At the HSE06 level, EuKNaNbO5 (P4/nmm) shows a calculated minimum direct band gap of 3.50 eV.
At the HSE06 level, DyHS (P-6m2) (remark: 4f levels left out) shows a calculated minimum direct band gap of 3.03 eV.
According to HSE06, Ba2CaMg2As2F4 (I4/mmm) has a calculated minimum direct band gap of 2.19 eV.
According to HSE06, GaLaLi2Se4 (I-42m) has a calculated minimum direct band gap of 2.46 eV, a crystallographic density Dx of 4.89 g/cc and an energy above the lowest-energy combination of other phases of 35 meV/atom.
At the HSE06 level, Ga2N4SnZn (Pmn21) shows a calculated minimum direct band gap of 2.08 eV.
In the lab, GeO2 (P42/mnm) shows a band gap of 4.6 eV (rutile, single crystal, spectroscopic ellipsometry) and a density of 6.24 g/cm³ (tetragonal). According to B3LYP, rutile germanium dioxide has a calculated minimum direct band gap of 3.65 eV, a crystallographic density Dx of 6.08 g/cc and an energy above the lowest-energy combination of other phases of 76 meV/atom.
At the HSE06 level, FNSn2Sr6 (Fm-3m) shows a calculated minimum direct band gap of 0.35 eV.
At the HSE06 level, Li3O4 (P-6m2) shows a calculated minimum direct band gap of 0.91 eV.
According to r2SCAN, CGaGeN (P3m1) has a calculated minimum direct band gap of 2.37 eV.
According to HSE06, YGe2Si6O (R-3m) has a calculated minimum direct band gap of 1.81 eV.
At the HSE06 level, BGe2O6Tl (I41/a) shows a calculated minimum direct band gap of 5.59 eV.
According to HSE06, GdNa2Se4Y (R-3m) has a calculated minimum direct band gap of 2.71 eV.
Experimentally, Be2SiO4 (R-3) has a band gap of 8.5 eV (single crystal, 300 K, estimate from VUV reflection and luminescence excitation spectra). According to HSE06, Be2SiO4 (Pnma) has a calculated minimum direct band gap of 8.11 eV.
At the HSE06 level, BiLi2O6Sb (R3) shows a calculated minimum direct band gap of 3.43 eV and a bandgap calculated with spin–orbit coupling (SOC) of 3.32 eV.
According to HSE06, Bi2Mg5Sb8 (I4122) has a calculated minimum direct band gap of 1.17 eV.
At the HSE06 level, Be2CdTe3 (Cmc21) shows a calculated minimum direct band gap of 2.84 eV.